DFT results

With SevenNet-0 (machine-learned potential), we obtain for In4N3F3 (space group C2) (remark: without LO-TO splitting) a highest zone-center phonon frequency of 589 cm-1.
With DFT (PBEsol), we obtain for ordered Cd0.5Zn0.5Te (space group P-4m2) (remark: without LO-TO splitting) a highest zone-center phonon frequency of 172 cm-1.
With PET-OMat-S (machine-learned potential), we obtain for VGaC2 (space group P63mc) (remark: without LO-TO splitting) a highest zone-center phonon frequency of 838 cm-1.
With PET-MAD-S 1.6 (machine-learned potential), we obtain for magnesium tin nitride (space group P3m1) (remark: without LO-TO splitting) a highest zone-center phonon frequency of 685 cm-1.
With revPBE, we obtain for a nanosheet of tungsten disulfide (biaxial strain ε_∥ = -1%) (remark: without LO-TO splitting) a highest zone-center phonon frequency of 428 cm-1.
Calculations on tin nitride (space group P31c) with DFT (PBEsol) (remark: without LO-TO splitting) yield a highest zone-center phonon frequency of 753 cm-1.
Calculations on Bi (space group P4/nmm) (at 4.5 GPa) with PET-OMat-S (machine-learned potential) (remark: without LO-TO splitting) yield a highest zone-center phonon frequency of 65 cm-1. Experiment gives Bi (A7, R-3m) at ambient pressure a highest zone-centre phonon of 2.9 THz (A1g mode, pump-probe coherent phonon).
Calculations on Pb3SiO (space group Pm-3m) with DFT (PBEsol) (remark: without LO-TO splitting) yield a highest zone-center phonon frequency of 167 cm-1.
Calculations on ordered Si0.5Ge0.25Sn0.25 (space group R3m) (+1.6% uniaxial deformation along [1-100]) with PET-MAD-S 1.6 (machine-learned potential) (remark: without LO-TO splitting) yield a highest zone-center phonon frequency of 387 cm-1.
With PET-OMat-S (machine-learned potential), we obtain for Ga4InAsSb4 (space group R3m) (remark: without LO-TO splitting) a highest zone-center phonon frequency of 212 cm-1.
With PBE+D3(BJ), we obtain for trigonal tellurium (1 GPa) (remark: without LO-TO splitting) a highest zone-center phonon frequency of 128 cm-1. Experiment gives Te (trigonal, P3121) at ambient pressure a highest zone-centre phonon of 140 cm⁻¹ (300 K, Raman scattering).
With DFT (PBE), we obtain for Pd2Pt (space group I4/mmm) (in the PtNi2 lattice) (remark: without LO-TO splitting) a highest zone-center phonon frequency of 300 cm-1.